First-principles data

Q: What does PBEsol give for NbTiN2 (P4/mmm) (+1% biaxial strain in the (100) plane)?
A: The density of states within about 0.2 eV of the Fermi level is 0.449 states/eV per atom, the mean Fermi velocity is 7.963 10⁵ m/s, the energy relative to the unstrained cell is 3.239 meV/atom and the mean in-plane stress, positive in tension is 5.994 GPa.

Task: estimate the LDA result for Sr2TiVO6 (P4/mmm) (+2.25% shear strain between [100] and [001]).
Answer: density of states within about 0.2 eV of the Fermi level 0.262 states/eV per atom, spin polarisation near the Fermi level 31.28 % and largest spin moment on one atom 0.459 μB

Q: What does PBE give for hexagonal CuPb4P3 (P-6m2, no. 187) (at a pressure of 1 GPa)?
A: The density of states within about 0.2 eV of the Fermi level is 0.543 states/eV per atom.

Q: What does r2SCAN+rVV10 give for orthorhombic NbW2Mo3 (Cmm2, no. 35)?
A: The density of states within about 0.2 eV of the Fermi level is 0.455 states/eV per atom.

Task: estimate the r²SCAN result for trigonal InGa2SbBi2 (P3m1, no. 156) ((0001) biaxial strain, ε_∥ = +1.5%, ε_⊥ = 0).
Answer: density of states within about 0.2 eV of the Fermi level 0.057 states/eV per atom, energy relative to the unstrained cell 4.450 meV/atom and mean in-plane stress, positive in tension 1.458 GPa

Q: What does SCAN give for MoReSe4 (P-6m2) (at 1.5 GPa)?
A: The density of states within about 0.2 eV of the Fermi level is 0.513 states/eV per atom.

Q: What does vdW-DF2 give for L11 NiCu (remark: doubtful)?
A: The density of states within about 0.2 eV of the Fermi level is 0.916 states/eV per atom and the spin polarisation near the Fermi level is -32.52 %.

Task: estimate the PBEsol result for a 2D sheet of NbSn3S8.
Answer: density of states within about 0.2 eV of the Fermi level 0.359 states/eV per atom

Q: What does r²SCAN give for tetragonal Ge5Sn (I-4m2, no. 119) (remark: doubtful)?
A: The density of states within about 0.2 eV of the Fermi level is 0.015 states/eV per atom.

Task: estimate the PBE result for orthorhombic TiCr2Ge6 (C222, no. 21) (-4.5% biaxial strain parallel to (001)) (remark: doubtful).
Answer: density of states within about 0.2 eV of the Fermi level 0.333 states/eV per atom and spin polarisation near the Fermi level -38.38 %

Task: estimate the LDA result for rhombohedral BVCSn (R3m, no. 160).
Answer: density of states within about 0.2 eV of the Fermi level 0.570 states/eV per atom and mean Fermi velocity 2.264 10⁵ m/s

Q: What does AM05 give for Zr3C (P6322)?
A: The density of states within about 0.2 eV of the Fermi level is 0.984 states/eV per atom.

Q: What does PBEsol give for a 2D sheet of CrNbSe4?
A: The density of states within about 0.2 eV of the Fermi level is 0.437 states/eV per atom, the spin polarisation near the Fermi level is 12.84 % and the largest spin moment on one atom is 2.441 μB.

Task: estimate the r²SCAN result for orthorhombic NbWSi4 (Amm2, no. 38) (-1.2% biaxial strain parallel to (010)).
Answer: density of states within about 0.2 eV of the Fermi level 0.546 states/eV per atom and mean in-plane stress, positive in tension -4.263 GPa

Q: What does PBEsol give for tetragonal Hf2Ag (I4/mmm, no. 139)?
A: The density of states within about 0.2 eV of the Fermi level is 0.416 states/eV per atom, the mean Fermi velocity is 4.699 10⁵ m/s, the Drude plasma energy (mean over directions) is 3.724 eV, the Drude plasma energy (in the basal plane) is 3.686 eV, the Drude plasma energy (along c) is 3.800 eV and the resistivity times mean free path, ρλ (mean over directions) is 18.89 10⁻¹⁶ Ω m².

Q: What does PBEsol give for hexagonal ZnPb (P-6m2, no. 187)?
A: The density of states within about 0.2 eV of the Fermi level is 0.416 states/eV per atom.

Task: estimate the LDA result for monoclinic W3Ge2Si4 (Cm, no. 8) ((100) biaxial strain, ε_∥ = +2.25%, ε_⊥ = 0) (remark: doubtful).
Answer: density of states within about 0.2 eV of the Fermi level 0.148 states/eV per atom

Task: estimate the vdW-DF2 result for orthorhombic TaAg (Cmmm, no. 65) (constrained to the WAg lattice).
Answer: density of states within about 0.2 eV of the Fermi level 0.708 states/eV per atom and mean Fermi velocity 5.728 10⁵ m/s

Q: What does PBE give for rock-salt TiC (Fm-3m) (+2% uniaxial strain along [001])?
A: The density of states within about 0.2 eV of the Fermi level is 0.153 states/eV per atom, the mean Fermi velocity is 5.604 10⁵ m/s, the energy relative to the unstrained cell is 5.298 meV/atom and the uniaxial stress, positive in tension is 8.289 GPa.

Q: What does PBE give for In2ScAlO6 (P4/mmm)?
A: The density of states within about 0.2 eV of the Fermi level is 0.358 states/eV per atom.

Task: estimate the LDA result for tetragonal CoAg3Cu2 (P4mm, no. 99) (at a pressure of 4.5 GPa).
Answer: density of states within about 0.2 eV of the Fermi level 0.803 states/eV per atom, spin polarisation near the Fermi level -62.02 % and largest spin moment on one atom 1.516 μB

Q: What does SCAN give for C15 SrIr2?
A: The density of states within about 0.2 eV of the Fermi level is 1.072 states/eV per atom.

Q: What does PBE give for orthorhombic PdAgSn8 (C222, no. 21)?
A: The density of states within about 0.2 eV of the Fermi level is 0.448 states/eV per atom.

In experiments on Mn3Ge (P63/mmc), the ordered moment is 2.5 μB (for Mn, roughly, at 100 K, by neutron diffraction, on a powder).
Task: estimate the r²SCAN result for hexagonal Mn3Ge (P6_3/mmc, no. 194).
Answer: density of states within about 0.2 eV of the Fermi level 0.738 states/eV per atom, spin polarisation near the Fermi level -31.32 % and largest spin moment on one atom 3.536 μB

Q: What does WC give for cubic perovskite SrNbO3 (Pm-3m)?
A: The density of states within about 0.2 eV of the Fermi level is 0.246 states/eV per atom.

Task: estimate the PBE result for orthorhombic Zr2WGe6 (C222, no. 21) (+4.5% [100]/[010] shear strain).
Answer: density of states within about 0.2 eV of the Fermi level 0.280 states/eV per atom, energy relative to the unstrained cell 9.928 meV/atom and shear stress 4.136 GPa

Q: What does PW91 give for NbWMo (P3m1)?
A: The density of states within about 0.2 eV of the Fermi level is 0.502 states/eV per atom and the mean Fermi velocity is 7.709 10⁵ m/s.

Q: What does LDA give for a 2D sheet of NiSBr (ε_xx = +6%, other strain components zero, x ∥ shortest lattice vector)?
A: The density of states within about 0.2 eV of the Fermi level is 0.649 states/eV per atom, the energy relative to the unstrained cell is 24.13 meV/atom and the uniaxial stress, positive in tension is 5.138 N/m.

Task: estimate the r²SCAN result for TiReTe4 (P-6m2) (at 4 GPa).
Answer: density of states within about 0.2 eV of the Fermi level 0.704 states/eV per atom

Q: What does PBE give for trigonal TaSi3C2Ge2 (P3m1, no. 156)?
A: The density of states within about 0.2 eV of the Fermi level is 0.363 states/eV per atom.

Task: estimate the r2SCAN+rVV10 result for orthorhombic Mo4IrPt2Ag (Pmm2, no. 25) (+1.5% biaxial strain parallel to (001)).
Answer: density of states within about 0.2 eV of the Fermi level 0.661 states/eV per atom, energy relative to the unstrained cell 11.43 meV/atom and mean in-plane stress, positive in tension 7.889 GPa

Task: estimate the PBEsol result for cubic CdPtInPb (F-43m, no. 216).
Answer: density of states within about 0.2 eV of the Fermi level 0.512 states/eV per atom and mean Fermi velocity 9.533 10⁵ m/s